Calculated properties

AM05 predicts that cubic TaBaO3 [Pm-3m] has an electronic DOS in a window of about ±0.2 eV centered on the Fermi energy of 0.226 states/eV per atom.

r2SCAN meta-GGA predicts that Fe3Ni3C2 [C2] (-4.5% uniaxial strain along [001]) has an electronic DOS in a window of about ±0.2 eV centered on the Fermi energy of 0.599 states/eV per atom, a spin polarization around the Fermi energy of -35.46 % and a maximum local spin moment of 2.475 Bohr magnetons.

DFT (PBEsol) gives Ti3Ru2Al3 [Pmm2] (+0.8% uniaxial strain along [100]) an electronic DOS in a window of about ±0.2 eV centered on the Fermi energy of 0.843 states/eV per atom, a spin polarization around the Fermi energy of -3.12 % and a maximum local spin moment of 0.183 Bohr magnetons.

DFT (PBE) gives CrSbS3 [P3m1] an electronic DOS in a window of about ±0.2 eV centered on the Fermi energy of 0.433 states/eV per atom, a spin polarization around the Fermi energy of 98.44 % and a maximum local spin moment of 3.433 Bohr magnetons. Experiment gives CrSbS3 (Pnma) an ordered moment of 2.37 μB (for Cr, neutron powder diffraction).

RPBE+D3 predicts that rhombohedral AuInSb2 [R3m] (constrained to the InGaSb2 lattice) has an electronic DOS in a window of about ±0.2 eV centered on the Fermi energy of 0.658 states/eV per atom and a mean Fermi speed of 5.725 10⁵ m/s.

DFT (PBE) predicts that NaCl-type ZnTe has an electronic DOS in a window of about ±0.2 eV centered on the Fermi energy of 0.517 states/eV per atom, a mean Fermi speed of 6.275 10⁵ m/s, a shear modulus (VRH average) of 20.42 GPa, a polycrystalline Young's modulus (Hill) of 54.62 GPa, a C11 of 93.74 GPa and a C12 of 36.98 GPa. Measurements on ZnTe (F-43m) find a shear modulus of 23.5 GPa. Measurements on ZnTe (zincblende, F-43m) find a Young's modulus of 64 GPa (isotropic polycrystal average).

WC predicts that hcp Ir [P6_3/mmc] (at 15 GPa) has an electronic DOS in a window of about ±0.2 eV centered on the Fermi energy of 1.103 states/eV per atom.

LAK predicts that rhombohedral TiWC2 [R-3m] has an electronic DOS in a window of about ±0.2 eV centered on the Fermi energy of 0.299 states/eV per atom and a mean Fermi speed of 6.093 10⁵ m/s.

DFT (PBE) gives orthorhombic ZnCuS2 [Pmc2_1] an electronic DOS in a window of about ±0.2 eV centered on the Fermi energy of 0.674 states/eV per atom.

r2SCAN meta-GGA gives NbWSi4 [Amm2] an electronic DOS in a window of about ±0.2 eV centered on the Fermi energy of 0.524 states/eV per atom.

SCAN gives tetragonal AlCdZn [P4mm] an electronic DOS in a window of about ±0.2 eV centered on the Fermi energy of 0.263 states/eV per atom and a mean Fermi speed of 10.89 10⁵ m/s.

DFT (PBE) gives tetragonal Co2Ta [I4/mmm] (at 9 GPa) an electronic DOS in a window of about ±0.2 eV centered on the Fermi energy of 1.406 states/eV per atom, a mean Fermi speed of 1.780 10⁵ m/s, a spin polarization around the Fermi energy of -69.86 % and a maximum local spin moment of 0.962 Bohr magnetons.

MS2 predicts that tetragonal Pd2LaGe2 [I4/mmm] has an electronic DOS in a window of about ±0.2 eV centered on the Fermi energy of 0.534 states/eV per atom.

DFT (PBE) gives ε-Fe (remark: doubtful) an electronic DOS in a window of about ±0.2 eV centered on the Fermi energy of 1.268 states/eV per atom and a mean Fermi speed of 3.500 10⁵ m/s.

DFT (PBEsol) predicts that tetragonal Mo2BC [I-4m2] ((001) biaxial strain, ε = -1%) has an electronic DOS in a window of about ±0.2 eV centered on the Fermi energy of 0.485 states/eV per atom, a ΔE vs. the undeformed cell of 2.847 meV/atom and a direction-averaged in-plane stress σ_ip (positive for tension) of -3.793 GPa.

DFT-LDA gives orthorhombic InCuAu [Cmcm] ((001) biaxial strain, ε = +2%) an electronic DOS in a window of about ±0.2 eV centered on the Fermi energy of 0.280 states/eV per atom.